DFT results

We ran HSE on ordered PtSe₀.₅S₀.₅ (space group Fmmm) (ε_[100] = -1.5%, uniaxial) and found that its atomic volume is 19.9 Å^3/atom.

We ran AM05 on Ag₂SrGe₂ (space group I4/mmm) and found that its atomic volume is 20.9 Å^3/atom. Experiment gives it a volume of 21.49 Å³/atom (diffraction).

When In₃ZnAsSe₄ (space group P1) is calculated with PBEsol+D3(BJ), the atomic volume is 25.6 Å^3/atom.

When BiCdBaK₂Sb (space group I2₁2₁2₁) is calculated with HSE, the atomic volume is 40.8 Å^3/atom.

We ran r²SCAN on Al₂InScN₄ (space group P4̄m2) (under 15 GPa pressure) and found that its atomic volume is 11.7 Å^3/atom.

When Tl₄H₄Te₃Se (space group P1) is calculated with SevenNet-l3i5+D3(BJ) (machine-learned potential), the atomic volume is 27.9 Å^3/atom.

We ran GGA-PBEsol on GaPbIO6 (space group P312) (+0.5% biaxial strain in the (0001) plane) and found that its atomic volume is 13.9 Å^3/atom.

When YSc2Rh3Ni6 (space group C2/m) is calculated with GGA-PBEsol, the atomic volume is 13.5 Å^3/atom.

When Y5InN6 (space group P2/m) is calculated with GGA-PBEsol, the atomic volume is 14.0 Å^3/atom.

When Cd₄MgS₂Te₃ (space group R3m) is calculated with r²SCAN, the atomic volume is 30.7 Å^3/atom.

When ZnBe₃S₂Se₂ (space group R3m) (under biaxial strain of -4.5% in the (0001) plane) is calculated with GGA-PBEsol, the atomic volume is 15.6 Å^3/atom.

When Al5AsSb4 (space group R3m) (at 6 GPa) is calculated with PET-MAD-S 1.6 (machine-learned potential), the atomic volume is 25.7 Å^3/atom.

We ran EAM (force field) on PdPtTa₂ (space group Amm2) and found that its atomic volume is 17.1 Å^3/atom.

We ran TM on HgCa₂NP (space group P4/mmm) and found that its atomic volume is 19.8 Å^3/atom.

We ran r²SCAN on GaNi₂Hf (space group Immm) and found that its atomic volume is 13.7 Å^3/atom. In experiments on GaNi2Hf (Fm-3m), the volume is 13.81 Å³/atom (diffraction).

We ran BEEF-vdW on PbFe₃Si₂ (space group P6̄m2) and found that its atomic volume is 15.6 Å^3/atom.

We ran Hartree-Fock on ordered Cd₀.₂₅Zn₀.₇₅O (space group R3m) (under biaxial strain of -2.4% in the (112̄0) plane) and found that its atomic volume is 12.9 Å^3/atom.

We ran DFT-LDA on AlNb2GaSb2 (space group P-4m2) and found that its atomic volume is 18.6 Å^3/atom.

We ran GGA-PBEsol on PbGe₂Si₃N₈ (space group R3̄m) and found that its atomic volume is 10.0 Å^3/atom.

We ran r²SCAN on ScYSb₂ (space group R3̄m) and found that its atomic volume is 27.7 Å^3/atom.

We ran GGA-PBEsol on In₂CaGe₂ (space group C2/m) and found that its atomic volume is 24.4 Å^3/atom.

We ran GGA-PBEsol on ZnPdPtZr (space group I4̄m2) and found that its atomic volume is 15.8 Å^3/atom.

We ran vdW-DF2 on Bi₂Li₂O₂SSe (space group P4mm) and found that its atomic volume is 18.8 Å^3/atom.

When In2BiSbS4 (space group P2/m) is calculated with r²SCAN, the atomic volume is 25.3 Å^3/atom.

We ran GGA-PBEsol on V₂MoC₂ (space group R3̄m) and found that its atomic volume is 10.5 Å^3/atom.

When WCd₃N₄ (space group I4̄2m) is calculated with GGA-PBEsol, the atomic volume is 15.0 Å^3/atom.

We ran r²SCAN on GaZnY (space group P6₃mc) (under 4 GPa pressure) and found that its atomic volume is 19.1 Å^3/atom.

We ran r2SCAN+SOC on ZnLuCa (space group I4mm) and found that its atomic volume is 26.6 Å^3/atom.

When NiIn4 (space group Pm-3m) is calculated with PET-OMat-S (machine-learned potential), the atomic volume is 25.2 Å^3/atom.

When Ga₂ScLa (space group P4/mmm) (ε_[001] = -0.5%, uniaxial) is calculated with optB88-vdW, the atomic volume is 22.7 Å^3/atom.

We ran HSE on SnCd₂GeAs₄ (space group I4̄2m) and found that its atomic volume is 26.8 Å^3/atom.

We ran BEEF-vdW on Ir3Rh (space group P4/mmm) and found that its atomic volume is 14.5 Å^3/atom.